Simulation summary

DFT (r2SCAN) predicts that NpN (space group Fm-3m) has a net magnetization of 1.83 μB per atom. In the lab, NpN (Fm-3m) shows a saturation moment per atom of 0.7 μB (NaCl type).
r2SCAN+D3(BJ) gives C18H14O2Se2 (space group P-1) a longest Se bond length in the first coordination shell of 1.878 Å.
DFT (PBEsol) gives FeRu4In5 (space group P4/mmm) (at 7.5 GPa) a calculated band gap of 0.00 eV.
DFT (PBEsol) predicts that Ag<sub>3</sub>CoSc<sub>4</sub> (space group P4/mmm, tetragonal) (under uniaxial strain of +3.6% in the [001] direction) has a net magnetization of 0.05 μB per atom.
revPBE0 gives Cs2PbZn2S4 (space group C2/m) (+1.6% biaxial strain in the (001) plane, other dimensions held) a calculated direct band gap of 3.344 eV and a median optical transition energy of 7.003 eV.
r2SCAN+SOC predicts that Pt8Cu (space group I4/mmm) has a formation energy of -0.05 eV atom⁻¹.
PET-MAD-S 1.6 (machine-learned potential) gives ScAgSe<sub>2</sub> (space group P3m1, trigonal) (remark: without LO-TO splitting) a highest phonon wavenumber at q = 0 (without LO–TO splitting) of 264 cm⁻¹.
r2SCAN+rVV10 gives NiSeBr (space group C2/m, monoclinic) (at the lattice parameters of PdSeBr) a ⟨d<sub>NN</sub>⟩ of 2.344 Å and a mean Ni-site bond distance (CN = 4) of 2.353 Å.
hybrid DFT (HSE06) gives GaFe<sub>3</sub>N (space group Cmcm, orthorhombic) a calculated band gap of 0.00 eV.
r2SCAN-L gives ordered In<sub>0.5</sub>Al<sub>3.5</sub>NP<sub>3</sub> (space group Pmm2, orthorhombic) (under uniaxial strain of -2.4% in the [010] direction) a strain energy E<sub>s</sub> of 5.801 meV/atom and a σ<sub>uniaxial</sub> (tensile > 0) of -3.994 GPa.
DFT (PBEsol) predicts that Cr<sub>3</sub>La<sub>2</sub>Si (space group P6<sub>3</sub>/mmc, hexagonal) has a formation energy of 0.18 eV atom⁻¹.
SG4 gives SnMg<sub>2</sub>Se<sub>4</sub> (space group I-42m, tetragonal) a formation energy of -0.76 eV atom⁻¹.
DFT-LDA predicts that RbAlBiH (space group P3m1) has an electron effective mass of 0.06 m_0.
HSE06@PBE predicts that LiHTe (space group Pmc2<sub>1</sub>, orthorhombic) has a calculated direct band gap of 2.731 eV.
DFT (PBEsol) predicts that ordered BaLaCuSe<sub>1.5</sub>S<sub>1.5</sub> (space group Pm, monoclinic) ((001) in-plane biaxial strain of +4.5%) (remark: doubtful) has a reciprocal of the direction-averaged inverse hole effective mass of 1.973 m_0.
TM predicts that Mn<sub>6</sub>BGe<sub>2</sub> (space group P-62m, hexagonal) has a density of electronic states g(E) within roughly 0.2 eV on either side of the Fermi level of 0.592 states/eV per atom, a spin polarisation near the Fermi level of 14.66 % and a maximum site-projected spin moment of 2.972 μ_B.
DFT-LDA predicts that IrRbF<sub>6</sub> (space group R-3m, rhombohedral) (at the lattice parameters of KIrF<sub>6</sub>) has a density of electronic states g(E) within roughly 0.2 eV on either side of the Fermi level of 0.860 states/eV per atom, a spin polarisation near the Fermi level of -99.96 % and a maximum site-projected spin moment of 0.851 μ_B.
r2SCAN+rVV10 gives Ni4In (space group Imma) a net magnetization of 0.30 μB per atom.
DFT (PBEsol) predicts that CoCu3 (space group I4/mmm) has a volume of 11.1 Å³/atom.
DFT (PBEsol) gives CuNiLaSi<sub>2</sub> (space group P4/nmm, tetragonal) a formation energy of -0.75 eV atom⁻¹.
DFT (r2SCAN) predicts that ZnNi<sub>2</sub> (space group Immm, orthorhombic) has a volume of 11.2 Å³/atom.
DFT (r2SCAN) predicts that ZnMnF<sub>4</sub> (space group P1, triclinic) (remark: not the ground state) has a formation energy of -2.74 eV atom⁻¹.
SevenNet-0 (machine-learned potential) gives Cd<sub>3</sub>Pb<sub>2</sub>Se<sub>3</sub>Te<sub>2</sub> (space group R3m, rhombohedral) a bulk modulus B<sub>0</sub> of 33 GPa.
DFT (PBEsol) gives a sheet of BiSbTe3 a conduction band minimum below the vacuum level of 4.37 eV.
DFT (r2SCAN) gives WO<sub>3</sub> (space group P-42<sub>1</sub>m, tetragonal) ((110) in-plane biaxial strain of +0.5%) a calculated direct band gap of 1.490 eV. Experiment gives unstrained WO3 (P21/c) a smallest direct gap of 3.5 eV (direct optical gap, photoelectrochemical).
LAK gives Au3PO4 (space group P-43m) a density of electronic states g(E) within roughly 0.2 eV on either side of the Fermi level of 0.222 states/eV per atom.
rVV10 gives C<sub>5</sub>H<sub>5</sub>BrNO<sub>4</sub>Re (space group P-1, triclinic) a volume of 12.3 Å³/atom. Experimentally, it has a volume of 12.58 Å³/atom (293 K, diffraction).
DFT (r2SCAN) gives GaKSiS<sub>4</sub> (space group I-4, tetragonal) a density of 2.526 g cm⁻³, a ⟨d<sub>NN</sub>⟩ of 2.292 Å, a cell length a of 6.516 Å, a c-axis lattice parameter of 8.212 Å and a mean Si-site bond distance (CN = 4) of 2.133 Å.
r2SCANh gives CaAgBi (space group P63mc) (at 6 GPa) (remark: doubtful) a calculated band gap of 0.45 eV.
DFT (r2SCAN) predicts that AlYIn (space group P-62m, hexagonal) (at the lattice parameters of InYZn) has a ⟨d<sub>NN</sub>⟩ of 2.818 Å and a mean Al-site bond distance (CN = 9) of 2.956 Å.
r2SCAN+rVV10 gives ordered SnZnSe<sub>0.5</sub>Te<sub>1.5</sub> (space group P3m1, trigonal) a formation energy of -0.25 eV atom⁻¹.
hybrid DFT (HSE06) gives Pt<sub>2</sub>CoTi<sub>3</sub>Si<sub>3</sub> (space group P3m1, trigonal) (remark: doubtful: the average over energy may be far from the value at the Fermi level itself, and can even change the other way) a density of electronic states g(E) within roughly 0.2 eV on either side of the Fermi level of 0.325 states/eV per atom.